Computed values

When HfW2O8 (P-3m1) is calculated with HISS, the calculated smallest direct gap is 6.141 eV.

We ran DFT (r2SCAN) on CaAl2Si2-type Cd2BaAs2 (at a pressure of 0.5 GPa) and found that its calculated smallest direct gap is 0.743 eV. Experimentally, Cd2BaAs2 (P-3m1) at ambient pressure has a band gap of 0.73 eV (powder, photoluminescence).

When triclinic Sn3Zn4GeN8 (P1, triclinic) (at a pressure of 15 GPa) is calculated with r2SCAN+D3(BJ)-ATM, the calculated smallest direct gap is 1.123 eV.

When rhombohedral TaLaPb2O6 (R-3, rhombohedral) is calculated with hybrid DFT (HSE06), the calculated smallest direct gap is 3.940 eV.

When cubic Pb2CsFrF6 (Fm-3m, cubic) ((111) in-plane biaxial strain of -2.4%) is calculated with hybrid DFT (HSE06), the calculated smallest direct gap is 3.752 eV, the energy relative to the unstrained cell is 4.261 meV/atom and the mean in-plane stress, positive in tension is -1.218 GPa.

When MgScAlO4 (R3m) is calculated with GW (G0W0@r2SCAN), the calculated smallest direct gap is 6.638 eV.

We ran hybrid DFT (HSE06) on Li2HgCl4 (I-42m) (at 0.5 GPa) and found that its calculated smallest direct gap is 4.284 eV.

When hexagonal BI3 (boron iodide) (P63/m, hexagonal) (at a pressure of 8 GPa) is calculated with rVV10, the calculated smallest direct gap is 1.696 eV.

We ran HISS on tetragonal BaSe2S (P-421m, tetragonal) (uniaxial strain ε = -3% along [100]) and found that its calculated smallest direct gap is 2.299 eV.

We ran rMS-RPBEl on monoclinic InTlRb2Br4 (P2/m, monoclinic) and found that its calculated smallest direct gap is 3.404 eV.

When tetragonal ZnMgS2 (I-42d, tetragonal) (at a pressure of 1 GPa) is calculated with r2SCAN+D3(BJ), the calculated smallest direct gap is 3.465 eV.

When triclinic HfCa4Ge3O12 (P-1, triclinic) is calculated with WC, the calculated smallest direct gap is 3.185 eV.

We ran hybrid DFT (HSE06) on cubic AlIrOsHf (F-43m, cubic) (fixed TiOsIrAl cell) and found that its calculated smallest direct gap is 1.325 eV.

When tetragonal NaBZrO4 (I-4, tetragonal) is calculated with HISS, the calculated smallest direct gap is 6.869 eV, the hole mass (harmonic mean over directions) is 2.761 m_e, the shear modulus (Hill average) is 30.90 GPa, the Young's modulus (Hill average) is 78.60 GPa, the elastic constant C11 is 112.5 GPa and the elastic constant C12 is 32.58 GPa.

We ran HISS+SOC on monoclinic RbC2O2 (C2/m, monoclinic) and found that its calculated smallest direct gap is 4.824 eV.

When InGa2Al3As6 (P3m1) is calculated with hybrid DFT (HSE06), the calculated smallest direct gap is 1.364 eV.

We ran DFT-LDA on tetragonal MgP2 (I4122, tetragonal) (fixed MgAs2 cell) and found that its calculated smallest direct gap is 0.943 eV.

We ran LC-ωPBE+SOC on hexagonal In2O3 (indium sesquioxide) (P63/mmc, hexagonal) (at a pressure of 4 GPa) and found that its calculated smallest direct gap is 8.338 eV. In the lab, In2O3 (Ia-3) at ambient pressure shows a band gap of 2.6 eV.

When tetragonal MgK2H4 (I4/mmm, tetragonal) is calculated with WC, the calculated smallest direct gap is 3.776 eV.

We ran DFT-LDA on monoclinic TeSe2 (C2/m, monoclinic) (uniaxial strain ε = +1% along [001]) and found that its calculated smallest direct gap is 0.522 eV.

When wolframite-type ScNbO4 (P2/c) is calculated with hybrid DFT (HSE06), the calculated smallest direct gap is 5.174 eV. Experiment gives it a band gap of 4.8 eV (monoclinic wolframite-type, powder, UV-vis diffuse reflectance).

When ZrTiSi2O8 (Immm) is calculated with B1WC, the calculated smallest direct gap is 2.704 eV.

When hexagonal WS2 (tungsten disulphide) (P63/mmc, hexagonal) (fixed WSe2 cell) is calculated with hybrid DFT (HSE06), the calculated smallest direct gap is 1.741 eV. In the lab, WS2 (P63/mmc) shows a smallest direct gap of 1.97 eV (roughly, as the A exciton's energy, at an unstated temperature, by spectroscopic ellipsometry, on exfoliated multilayer flakes).

We ran revTPSS on rhombohedral barium titanium oxide (R3m, rhombohedral) (uniaxial strain ε = +2.25% along [11-20]) and found that its calculated smallest direct gap is 2.984 eV. Measurements on unstrained BaTiO3 (tetragonal, P4mm) find a smallest direct gap of 3.13 eV (single crystal, 298 K, from k^2 extrapolation, optical absorption edge).

We ran hybrid DFT (HSE06) on 4H-SiC (P63mc) (-1.2% biaxial strain in the (0001) plane) and found that its calculated smallest direct gap is 4.410 eV. In experiments on unstrained SiC (cubic, F-43m), the smallest direct gap is 6.0 eV (300 K).

When monoclinic In2Na6As3P (Cm, monoclinic) is calculated with r2SCAN+D4, the calculated smallest direct gap is 1.018 eV.

We ran hybrid DFT (HSE06) on trigonal Mg2SiO4 (dimagnesium silicate) (P-3m1, trigonal) ((0001) in-plane biaxial strain of +1%) and found that its calculated smallest direct gap is 6.567 eV. When unstrained Mg2SiO4 (forsterite, Pnma) is measured, the band gap is 8.7 eV (300 K, normal-incidence specular reflectance).

We ran DFT (r2SCAN) on Ta2O5 (Pmmn) (-1.5% uniaxial strain along [010]) and found that its calculated smallest direct gap is 3.562 eV. Experimentally, unstrained Ta2O5 (Amm2) has a band gap of 4.0 eV (powder, diffuse reflectance).

We ran MS2 on CaMg2NSb (P4/mmm) and found that its calculated smallest direct gap is 0.227 eV.

When rhombohedral Cd5HgS4Te2 (R3, rhombohedral) is calculated with HISS, the calculated smallest direct gap is 1.469 eV, the hole mass (harmonic mean over directions) is 0.358 m_e, the shear modulus (Hill average) is 17.92 GPa, the Young's modulus (Hill average) is 48.45 GPa, the elastic constant C11 is 79.43 GPa and the elastic constant C12 is 44.25 GPa.

We ran hybrid DFT (HSE06) on InGaN2 (R3m) (at 8 GPa) and found that its calculated smallest direct gap is 1.444 eV. In experiments on In0.5Ga0.5N (alloy, wurtzite, P63mc), the band gap is 1.75 eV (film, 295 K, optical absorption).

We ran hybrid DFT (HSE06) on orthorhombic CdCu2GeSe2Te2 (Fmm2, orthorhombic) and found that its calculated smallest direct gap is 0.580 eV.